Calculated properties

With r2SCAN+rVV10, we obtain for CsTi3Bi4Se (space group P6/mmm, No. 191) (remark: the magnetic order is undecided) a largest atomic moment of 0.11 μB, a magnetisation of 0.01 T, a size of the spin polarisation at Fermi level of 1 % and a lead of parallel spins over the best other order of 1 meV per magnetic atom.

With r²SCAN, we obtain for TiTaCo3Ga (space group P3m1) a largest atomic moment of 1.37 μB, a magnetisation of 0.45 T, a size of the spin polarisation at Fermi level of 100 % and a lead of parallel spins over the best other order of 78 meV per magnetic atom.

Calculations on Sc3CoSi2 (space group Pnma, No. 62) with r²SCAN (remark: the magnetic order is undecided) yield a largest atomic moment of 0.81 μB, a magnetisation of 0.02 T, a size of the spin polarisation at Fermi level of 16 % and a lead of parallel spins over the best other order of 0.0 meV per magnetic atom.

With r2SCAN+U, we obtain for NbV7F16 (space group Immm, No. 71) (remark: the magnetic order is undecided) a largest atomic moment of 2.30 μB, a magnetisation of 0.00 T and a lead of parallel spins over the best other order of -9 meV per magnetic atom.

Calculations on Sr3IrO6 (space group Fddd, No. 70) with r2SCAN+rVV10 yield a largest atomic moment of 1.19 μB, a magnetisation of 0.00 T and a lead of parallel spins over the best other order of -35 meV per magnetic atom.

Calculations on FeNi2 (space group Immm) with r²SCAN yield a largest atomic moment of 3.03 μB, a magnetisation of 1.50 T, a size of the spin polarisation at Fermi level of 55 % and a lead of parallel spins over the best other order of 61 meV per magnetic atom. As measured, FeNi2 (alloy, Fm-3m) has a saturation moment per atom of 1.444 μB (2 K, SQUID).

Calculations on Ni2FeGa (space group P4/mmm, No. 123) with r²SCAN yield a largest atomic moment of 2.96 μB, a magnetisation of 0.98 T, a size of the spin polarisation at Fermi level of 8 % and a lead of parallel spins over the best other order of 14 meV per magnetic atom. Experiment gives Ni2FeGa (orthorhombic martensite) a saturation moment per atom of 0.792 μB (5 K).

Calculations on vanadium pentasulfide (space group P-3m1, No. 164) with r2SCAN+rVV10 yield a largest atomic moment of 1.01 μB, a magnetisation of 0.09 T, a size of the spin polarisation at Fermi level of 41 % and a lead of parallel spins over the best other order of -13 meV per magnetic atom.

With r2SCAN+U, we obtain for Sc2V2O7 (space group Fd-3m, No. 227) a largest atomic moment of 0.82 μB, a magnetisation of 0.20 T and a lead of parallel spins over the best other order of 5 meV per magnetic atom.

With r²SCAN, we obtain for Mn3Rh4Pd2Ga2Ge (space group P21/m) a largest atomic moment of 4.01 μB, a magnetisation of 0.92 T, a size of the spin polarisation at Fermi level of 28 % and a lead of parallel spins over the best other order of 13 meV per magnetic atom.

With r²SCAN, we obtain for La3Co4Si2B2Br (space group Amm2) (remark: the magnetic order is undecided) a largest atomic moment of 0.07 μB, a magnetisation of 0.00 T, a size of the spin polarisation at Fermi level of 0.00 % and a lead of parallel spins over the best other order of 0.0 meV per magnetic atom.

With r²SCAN, we obtain for Sc3Ru4Al12 (space group P63/mmc) a largest atomic moment of 0.07 μB, a magnetisation of 0.02 T and a size of the spin polarisation at Fermi level of 4 %.

With r²SCAN, we obtain for NaLi2Sc4Mo5Co2 (space group P4/mmm, No. 123) (remark: the magnetic order is undecided) a largest atomic moment of 1.24 μB, a magnetisation of 0.03 T, a size of the spin polarisation at Fermi level of 3 % and a lead of parallel spins over the best other order of 0.6 meV per magnetic atom.

With r²SCAN, we obtain for La2ThScNi2 (space group Pmm2, No. 25) a largest atomic moment of 0.13 μB, a magnetisation of 0.05 T, a size of the spin polarisation at Fermi level of 7 % and a lead of parallel spins over the best other order of 9 meV per magnetic atom.

With r²SCAN, we obtain for CoNi6Pb (space group P4/nmm, No. 129) (remark: the magnetic order is undecided) a largest atomic moment of 1.99 μB, a magnetisation of 0.64 T, a size of the spin polarisation at Fermi level of 71 % and a lead of parallel spins over the best other order of 0.0 meV per magnetic atom.

Calculations on Sr2NdCu2O7 (space group I4/mmm, No. 139) with r²SCAN (remark: 4f moments left out) yield a largest atomic moment of 0.33 μB, a magnetisation of 0.00 T, a size of the spin polarisation at Fermi level of 0.00 % and a lead of parallel spins over the best other order of -15.5 meV per magnetic atom.